CsCl-type thallous bromide
functional: vdW-DF2
cell volume per atom: 36 A^3/atom
experiment: volume 31.52 Å³/atom (diffraction)